Calculated properties

Within GAM, orthorhombic CoGa$_2$Hf (Cmcm) (remark: doubtful: it includes the strain energy of another functional's geometry) is found to have an E$_{form}$ of -0.54 eV atom⁻¹.
tetragonal CsNaO$_4$PTl (I$\bar{4}$) was studied in r2SCAN+D3(BJ) (remark: doubtful: it includes the strain energy of another functional's geometry), where its E$_{form}$ equals -2.05 eV atom⁻¹.
Within r2SCAN meta-GGA, cubic trititanium aluminide (Pm$\bar{3}$n) is found to have a bulk modulus B$_0$ of 117 GPa. Measurements on Ti3Al (P63/mmc) find a bulk modulus of 113 GPa.
Within GGA-PBEsol, TiVPd10 (C2/m) is found to have a calculated band-gap energy of 0.00 eV.
Within HSE06 hybrid DFT, Rb2SiSb2 (Ibam) is found to have a mass density of 3.711 g/cm3, a ⟨d$_{NN}$⟩ of 3.046 Å, an a-axis length of 7.673 Å, a cell parameter along the b axis of 14.68 Å, a c lattice constant of 7.032 Å and a ⟨d$_{NN}$⟩ (Si site, 4-fold coordination) of 2.604 Å.
cubic nickel orthosilicate (Fd$\bar{3}$m) ((001) biaxial strain, ε = +1%) was studied in HSE06 hybrid DFT, where its calculated band-gap energy equals 4.56 eV.
Within GGA-PBEsol, rhombohedral HgNa$_4$P$_2$ (R$\bar{3}$m) (+0.75% [0001] uniaxial strain) is found to have an a-axis length of 4.964 Å, a c lattice constant of 25.58 Å, a mass density of 3.235 g/cm3, a ⟨d$_{NN}$⟩ of 2.692 Å, a minimum distance from Hg to its nearest neighbors of 2.389 Å and a longest center-to-vertex distance in the Hg coordination polyhedron of 2.389 Å. Experimentally, unstrained HgNa4P2 (R-3m) has a = 5.008 Å (single crystal, single-crystal X-ray diffraction).
La3Y3Pd8 (R3) was studied in rVV10+SOC, where its density of states within about 0.4 eV of the Fermi energy equals 0.569 states/eV per atom.